Task: estimate the HSE06+D3 result for MgIn2Te2Se2 (space group C2).
Answer: calculated Eg^dir 1.94 eV, calculated Eg (with SOC) 1.78 eV, density ρ 5.23 g/cm³ and decomposition energy ΔEd (compound minus competing phases) 54 meV/atom

Q: What does r²SCAN+rVV10 give for the europium erbium yttrium telluride Eu7Er8YTe16 (space group R-3m)?
A: The compression modulus is 57 GPa.

Task: estimate the r²SCAN+rVV10 result for the potassium sulfide K2S3 (space group Cmc21).
Answer: shear modulus 12 GPa and E 31 GPa

Q: What does r2SCAN give for Nd2CoC (space group Immm)?
A: The ΔEf is -0.19 eV/atom.

Q: What does r2SCAN give for the thallium sulfide Tl2S3 (space group P61)?
A: The mean atomic volume is 28.3 Å^3/atom.

Q: What does r²SCAN+rVV10 give for BaSnP (space group P4/nmm)?
A: The ΔEf is -0.88 eV/atom.

Q: What does HSE06 give for 4H-Ge?
A: The Nv*K* for holes (HSE06) is 0.8, the minimum effective mass of holes over all directions at the HSE06 level is 0.25 m_e, the largest eigenvalue of the HSE06 hole effective mass tensor is 0.55 m_e, the min[E_VB1(k) − E_VB2(k)] for the top two valence bands near the VBM (HSE06) is 0.07 eV, the assured hole complexity factor calculated with the HSE06 hybrid functional is 0.8 and the assured HSE06 hole DOS effective mass is 0.25 m_e.

Q: What does r²SCAN+rVV10 give for Ag2SiSeS2 (space group Cmc21)?
A: The shear modulus is 13 GPa and the E is 37 GPa.

In the lab, CsSn2Br5 (I4/mcm) shows a band gap of 3.3 eV (powder, diffuse reflectance).
Q: What does HSE06 give for the cesium tin bromide CsSn2Br5 (space group I4/mcm)?
A: The calculated Eg^dir is 3.30 eV.

Task: estimate the r2SCAN result for an interstitial Cl atom (Cl_i) in niobium vanadium carbide NbV2C2 (space group R-3m) (remark: with one C atom pushed out of its site, with the framework broken).
Answer: Cl–host binding energy for a single guest atom -3.22 eV

Task: estimate the r²SCAN+U ΔSCF, scaled to measurement result for La3Al5O12 (space group Ia-3d).
Answer: E_abs(Ce³⁺, lowest 4f→5d) 2.35 eV

Q: What does r2SCAN give for the (110) surface of W5Ge3 (space group I4/mcm)?
A: The E_surf is 1.49 J m⁻².

Task: estimate the r2SCAN result for the niobium vanadium germanide Nb4VGe3 (space group I4/mcm).
Answer: density ρ 8.29 g/cm³, decomposition energy ΔEd (compound minus competing phases) -7 meV/atom, E_coh per atom 5.80 eV/atom and N(EF) 0.34 per eV per atom

Q: What does r²SCAN, with HSE06's ε∞ give for the neodymium manganese rhodium oxide Nd2MnRhO6 (space group P21/c)?
A: The top of the phonon spectrum at Γ with the LO–TO correction applied is 706 1/cm.

Q: What does r²SCANh give for the calcium silver tin selenide Ca7Ag16SnSe16 (space group P-3m1)?
A: The mean atomic volume is 23.2 Å^3/atom.

Q: What does r²SCAN+U give for NiV2Te2O10 (space group P-1)?
A: The density ρ is 5.35 g/cm³ and the decomposition energy ΔEd (compound minus competing phases) is -9 meV/atom.